Computed values

dicalcium magnesium disilicate (P-42$_1$m, No. 113) by vdW-DF3-opt2 => isotropic shear modulus 39.2 GPa, isotropic Young's modulus 103 GPa, isotropic Poisson's ratio 0.316, elastic constant C11 152 GPa, elastic constant C12 85.4 GPa, elastic constant C13 52.7 GPa; vs measured: C11 175 GPa (295 K, piezoelectric resonance), C13 66 GPa (295 K, piezoelectric resonance)
BaZnF4 (Cmc21) by MS2 => isotropic shear modulus 25.1 GPa, isotropic Young's modulus 66.0 GPa, isotropic Poisson's ratio 0.314, elastic constant C11 132 GPa, elastic constant C12 45.0 GPa, elastic constant C13 64.3 GPa
MgCu2-type lanthanum dialuminide by HSEsol => isotropic shear modulus 50.7 GPa, isotropic Young's modulus 124 GPa, isotropic Poisson's ratio 0.222, elastic constant C11 157 GPa, elastic constant C12 32.8 GPa, elastic constant C13 32.8 GPa; vs measured: C11 144 GPa
indium orthoniobate (P2/c, No. 13) by revPBE => isotropic shear modulus 54.7 GPa, isotropic Young's modulus 146 GPa, isotropic Poisson's ratio 0.339, elastic constant C11 228 GPa, elastic constant C12 118 GPa, elastic constant C13 126 GPa